Calculations on TcBO4 (I41/amd) with r²SCAN yield a mass density of 5.48 g/cm^3, a formation energy with respect to competing phases of 258 meV/atom and a cohesive energy (E_coh) of 5.68 eV per atom.
Calculations on KTlBiF6 (Cmmm) with r²SCAN yield an average volume per atom of 16.4 Å³ per atom.
With r²SCAN, we obtain for B2 Cr1 Mo1 (I41md) an average volume per atom of 9.4 Å³ per atom.
With r²SCAN, we obtain for Al2 S6 V3 (P-31c) a maximum local moment m_max of 2.30 Bohr magnetons, a saturation magnetisation μ_0M_s of 0.00 T and an energy gain of the FM state over the most stable alternative spin configuration of -170 meV per magnetic atom.
With r2SCAN+rVV10, we obtain for O7 Ru1 Te1 Ti1 (C2221) a heat of formation of -1.77 eV per atom.
With r²SCAN, we obtain for Sn1 Ta1 (R-3m) a mass density of 12.15 g/cm^3, a formation energy with respect to competing phases of 60 meV/atom, a cohesive energy (E_coh) of 5.61 eV per atom and a DOS at the Fermi level of 0.44 per eV per atom.
Calculations on Co1 Fe1 Li1 Nb1 P2 (P-4m2) with r²SCAN yield an average volume per atom of 12.9 Å³ per atom.
With r²SCAN, we obtain for Rh3WO8 (Immm) (remark: the magnetic order is undecided) a magnetic moment per atom of 0.00 μ_B/atom.
With r2SCAN+U, we obtain for Fe1 O6 Si2 (C2/c) a mass density of 3.12 g/cm^3 and a formation energy with respect to competing phases of 89 meV/atom.
With r²SCAN, we obtain for Ba1 N3 Nb1 Sn1 (P212121) a computed lowest direct bandgap of 1.61 eV.
With r²SCAN, we obtain for SrY3HfN5 (P21/m) a mass density of 6.89 g/cm^3 and a formation energy with respect to competing phases of 22 meV/atom.
With r2SCAN+rVV10, we obtain for SbF3 (Cm) (no spin) an average volume per atom of 14.7 Å³ per atom. In the lab, SbF3 (Ama2) shows a volume of 16.76 Å³/atom (diffraction).
With r²SCAN, we obtain for Cu1 Fe3 Sc4 Sn4 (Pm) a mass density of 6.36 g/cm^3, a formation energy with respect to competing phases of 124 meV/atom, a cohesive energy (E_coh) of 4.30 eV per atom and a DOS at the Fermi level of 0.42 per eV per atom.
Calculations on Mg1 O6 Tc2 Zn1 (R3) with r²SCAN yield a maximum local moment m_max of 1.59 Bohr magnetons, a saturation magnetisation μ_0M_s of 0.00 T and an energy gain of the FM state over the most stable alternative spin configuration of -140 meV per magnetic atom.
Calculations on Ba1 Nb1 O6 Ru1 Sr1 (Fddd) with r²SCAN yield a mass density of 6.55 g/cm^3, a formation energy with respect to competing phases of 39 meV/atom, a cohesive energy (E_coh) of 6.03 eV per atom and a DOS at the Fermi level of 0.17 per eV per atom.
With r²SCAN, we obtain for the (01-11) surface of Y6ZnGe2S14 (P3) a surface energy per unit area of 0.69 J m⁻².
Calculations on the (001) Be4 Li1 P3 surface (I-4m2) with r²SCAN yield an ionization potential (IP) of 4.01 eV.
Calculations on O4 Tc1 Zr1 (P-421m) with HSE yield a HSE06-calculated average altermagnetic (AM) splitting of opposite-spin bands of 0.105 eV.
Calculations on the (010) surface of Ta12B2N5 (Cm) with r²SCAN yield a surface energy per unit area of 3.07 J m⁻².
With r²SCAN, we obtain for HfAlC (P63/mmc) an average volume per atom of 14.2 Å³ per atom.
Calculations on indium(I) sulfide (P63/mmc) with HSE yield a computed band-gap energy of 0.00 eV.
With r²SCAN, we obtain for Ge1 Sn6 (R-3) an average volume per atom of 33.4 Å³ per atom.
With r²SCAN, we obtain for F6 Sc1 Y1 (P21/m) a heat of formation of -4.34 eV per atom.
Calculations on Lu3 O6 Rh1 (R-3) with HSE yield a computed band-gap energy of 3.90 eV.